[rigid-ion Morse (force field)] MgGeO3 (R32) (remark: without LO-TO splitting): top optical phonon = 847 cm-1; vs measured: MgGeO3 (R-3): highest zone-centre phonon = 722 cm⁻¹ (powder, Raman and infrared spectroscopy)
[PBE] monoclinic ZrO2 (P21/c): computed band gap = 3.67 eV; vs measured: band gap = 5.5 eV